DFT results

GGA-PBEsol gives HfNbCN [P4/mmm, #123] (+0.5% biaxial strain in the (001) plane) (remark: without LO-TO splitting) a maximum zone-center phonon frequency (no LO-TO splitting) of 606 1/cm.

PBE+D3(BJ) gives WVS4 [P-6m2] an electronic density of states near the Fermi level (within about 0.2 eV) of 0.306 states/eV per atom, a DOS spin polarization near EF of -38.27 % and a highest spin magnetic moment among all atomic sites of 0.621 μ_B.

r²SCAN gives Hf2GeSiSe2 [P-4m2] (on the lattice of Hf2GeSiTe2) (remark: doubtful: it relaxed to a cell whose proportions differ from the given one's by over 8%) an electronic density of states near the Fermi level (within about 0.2 eV) of 0.197 states/eV per atom.

r2SCAN+D3(BJ) gives ordered Sb0.5P1.5In [P-6m2, #187] (remark: doubtful) an electronic density of states near the Fermi level (within about 0.2 eV) of 0.317 states/eV per atom.

GGA-PBEsol predicts that ZrPtSi2 [Pmc21, #26] (-1% uniaxial strain along [010]) has an electronic density of states near the Fermi level (within about 0.2 eV) of 0.503 states/eV per atom, an energy relative to the unstrained structure of 1.048 meV per atom and a uniaxial stress (tension positive) of -1.966 GPa.

GGA-PBEsol gives a sheet of NiFePBr (-0.8% uniaxial strain in its plane, at right angles to a shortest lattice vector) (remark: without LO-TO splitting) a maximum zone-center phonon frequency (no LO-TO splitting) of 441 1/cm.

SevenNet-l3i5 (machine-learned potential) gives Sc2YAlO6 [P-6m2, #187] a volume per atom of 12.6 Å^3/atom.

GGA-PBEsol gives aluminum antimonide [R-3m, #166] (at 4 GPa) an electronic density of states near the Fermi level (within about 0.2 eV) of 0.504 states/eV per atom and a Fermi velocity averaged over the Fermi surface of 14.12 10⁵ m/s.

GGA-PBEsol predicts that ZrTaGe2 [Pmm2, #25] (at 10 GPa) has a distance from zirconium to the furthest atom in its first coordination sphere of 3.016 Å and a volume strain εV of -5.867 %.

r²SCAN predicts that FeCoPd2 [I-4m2] has a calculated energy gap of 0.00 eV.

PBE+D3(BJ) predicts that PbGeCl6 [P312, #149] (remark: doubtful) has a harmonic mean of the directional hole effective masses of 4.029 m_0.

AM05 predicts that BaCa2Ti3O9 [Cmmm, #65] has a calculated direct band gap of 2.065 eV.

MACE-MPA-0 (machine-learned potential) predicts that wurtzite HgTe [P63mc] has a G_Hill of 13.20 GPa, a Young's modulus E in the Hill approximation of 35.19 GPa, a C11 of 56.11 GPa, a C12 of 30.39 GPa, a C13 of 21.70 GPa and a C33 of 56.59 GPa. In the lab, HgTe (F-43m) shows a shear modulus of 14.7 GPa and a Young's modulus of 39.4 GPa (290 K, Hill average from single-crystal stiffnesses).

MACE-MPA-0+D3(BJ) (machine-learned potential) predicts that HfZrSn2O8 [Cmm2, #35] has a wavenumber of the lowest-lying optical phonon at the Brillouin zone centre (negative if imaginary) of 99.31 1/cm.

MEAM (force field) gives Co5Pd3 [Pm] (+0.5% biaxial strain in the (100) plane) a volume per atom of 12.7 Å^3/atom.

GGA-PBE gives Si [I-43m] (at 1.5 GPa) a volume per atom of 22.0 Å^3/atom. In the lab, Si (Fd-3m) at ambient pressure shows a volume of 20.02 Å³/atom (diffraction).

revPBE gives hexagonal WSi2 [P6222] (-4.5% biaxial strain in the (0001) plane) (remark: without LO-TO splitting) a maximum zone-center phonon frequency (no LO-TO splitting) of 475 1/cm. Experiment gives WSi2 (I4/mmm) a highest zone-centre phonon of 450 cm⁻¹ (film, Raman scattering).

LDA predicts that cristobalite-type BPO4 [I-4] has a compression modulus of 62 GPa. When it is measured, the bulk modulus is 56 GPa (powder, high-pressure X-ray diffraction).

MS2 gives zinc-blende CrSb [F-43m] an electronic density of states near the Fermi level (within about 0.4 eV) of 0.461 states/eV per atom, a DOS spin polarization near EF of 99.25 % and a highest spin magnetic moment among all atomic sites of 3.518 μ_B. Experimentally, CrSb (P63/mmc) has an ordered moment of 3.2 μB (for Cr, give or take 0.4, at 25 K, by polarised neutron diffraction, on a single crystal).

GGA-PBE gives ordered Si0.5Ge0.5 [Pmma, #51] (+5.4% shear strain between [010] and [100]) a wavenumber of the lowest-lying optical phonon at the Brillouin zone centre (negative if imaginary) of 98.67 1/cm.

GGA-PBEsol predicts that Sr2TiSnO6 [Pmm2, #25] has a unit-cell parameter a of 3.982 Å, a b of 7.919 Å, a lattice parameter c of 4.010 Å, a volumetric mass density of 5.750 g/cm³, an average distance from each atom to its closest neighbor of 2.090 Å and a d_min(Sn–first shell) of 1.991 Å.

PET-OMat-S (machine-learned potential) gives TlBiO3 [Pm-3m, #221] a volume per atom of 16.2 Å^3/atom.

TPSS predicts that Y3Si6N11 [P4bm, #100] (-2.25% biaxial strain in the (110) plane) has a harmonic mean of the directional hole effective masses of 1.489 m_0.

GGA-PBEsol predicts that CSi7 [P-4m2] has a volume per atom of 17.3 Å^3/atom.

HSE06@PBE gives Au2GaAlS4 [I-4, #82] (at 1.5 GPa) a calculated direct band gap of 1.266 eV.

BLYP gives a sheet of BiAs5Se2Te7 a harmonic mean of the directional hole effective masses of 0.378 m_0.

GGA-PBE predicts that scandium aluminate [R3c, #161] has a calculated direct band gap of 4.761 eV.

GW (G₀W₀@LDA) predicts that KSr2AsI2 [P-6m2, #187] has a calculated direct band gap of 1.592 eV.

PET-OMAD-S (machine-learned potential) predicts that Mg2YCAs [P4mm, #99] (remark: without LO-TO splitting) has a maximum zone-center phonon frequency (no LO-TO splitting) of 624 1/cm.

GGA-PBE gives B2 AuZn (+4.5% shear strain between [001] and [110]) an average distance from each atom to its closest neighbor of 2.702 Å, a d_min(Au–first shell) of 2.702 Å and a distance from gold to the furthest atom in its first coordination sphere of 2.819 Å.

GGA-PBEsol gives Li2PbGeSe4 [I-4, #82] a unit-cell parameter a of 6.018 Å, a lattice parameter c of 12.01 Å, a volumetric mass density of 4.653 g/cm³ and an average distance from each atom to its closest neighbor of 2.496 Å.

r²SCAN predicts that TaTi3C4 [Pm-3m, #221] has a volume per atom of 10.4 Å^3/atom.